DFT results

At the SevenNet-l3i5 (machine-learned potential) level, the hafnium zirconium vanadium nitride HfZrVN3 (No. 156) shows a GH of 94.62 GPa, a Young's modulus (Voigt–Reuss–Hill average) of 249.1 GPa, a C11 of 359.3 GPa, a C12 of 177.8 GPa, a C13 of 162.8 GPa and a C33 of 314.1 GPa.
According to GLLB-SC, the strontium hafnium zirconium oxide Sr2HfZrO6 (No. 87) (-0.5% equibiaxial strain in (001)) has a calculated Eg^dir of 6.963 eV.
At the TPSS level, HfSiC2 (No. 186) (remark: doubtful: it includes the strain energy of another functional's geometry) shows a formation energy per atom of -0.14 eV/atom.
According to r²SCAN, rock-salt CdTe (Fm-3m) has a near-Fermi-level density of states (DOS, window half-width ≈ 0.2 eV) of 0.333 states/eV per atom and a mean magnitude of the group velocity on the Fermi surface of 5.316 10⁵ m/s.
When Sn (Fd-3m) is measured, the volume is 34.19 Å³/atom (diffraction). According to GGA-PBE, alpha-Sn (No. 227) has an atomic volume of 36.5 Å^3/atom.
According to PW91, the tantalum niobium tungsten carbide TaNb2WC4 (No. 160) has a near-Fermi-level density of states (DOS, window half-width ≈ 0.2 eV) of 0.357 states/eV per atom.
At the SevenNet-l3i5 (machine-learned potential) level, Ga4PAsSb2 (No. 6) (uniaxial [100] strain of -1.2%) shows an atomic volume of 25.5 Å^3/atom.
According to GGA-PBEsol, Ca3VCAs2 (No. 187) has a formation energy per atom of -0.27 eV/atom.